Simulation summary

DFT-LDA run on graphite (C) (P63/mmc), sheet, 4 layers finished: cleavage energy = 0.14 J m⁻²
PBE+D3(BJ) run on monoclinic In2SeS (Cm), sheet, 2 layers finished: cleavage energy = 0.31 J m⁻²
DFT-LDA run on alpha-SnO, sheet, 3 layers finished: theoretical band gap Eg = 0.67 eV; vs measured: SnO (P4/nmm): optical gap = 4.2 eV (nanostructure, 1 layer, electron energy-loss onset)
PET-OMat-S (machine-learned potential) run on C15 HfZn2 (Fd-3m), Ti_Hf, 1 in 8 finished: energy of substitution = 0.03 eV
DFT (PBEsol) run on rhombohedral HfGe2N4 (R3m), Va_Hf× (6-fold site), 28-atom cell finished: mean radial displacement of the defect's first coordination shell (positive outward) = 0.033 Å, maximum host-atom displacement = 0.090 Å
DFT (PBEsol) run on trigonal Al3NPAs(11-20) surface (P3m1), 5.5 Å film finished: conduction band minimum below the vacuum level = 4.65 eV
r2SCAN+rVV10 run on TiFe (Pm-3m), (110) surface, 4.1 Å film (remark: doubtful: it includes the strain energy of another functional's geometry) finished: surface energy per unit area = 3.05 J m⁻²
DFT (PBEsol) run on trigonal LaYO3 (P-3m1) finished: volume = 14.6 Å³/atom
DFT (PBE) run on Co4NiSi10 (P-1) finished: density of electronic states g(E) within roughly 0.4 eV on either side of the Fermi level = 0.292 states/eV per atom
PBE+D3(BJ) run on orthorhombic W3MoS8 (Pmm2), P_S (site 1 of 4), 1 in 16 finished: energy of substitution = 1.80 eV
r2SCAN meta-GGA run on tetragonal BPS4 (I-4), Si_B, 1 in 5 finished: a-axis length = 5.363 Å, c-axis length = 8.175 Å, average bond length at the dopant site (4 nearest neighbors) = 2.125 Å, volume change per atom = 2.794 %
r2SCAN meta-GGA run on monoclinic Sn2ZnO3(100) surface (C2/m), 8.9 Å film finished: mean nearest-neighbour (NN) spacing = 2.045 Å, height difference between the highest and lowest nuclei in the film = 7.663 Å, min. internuclear distance = 1.963 Å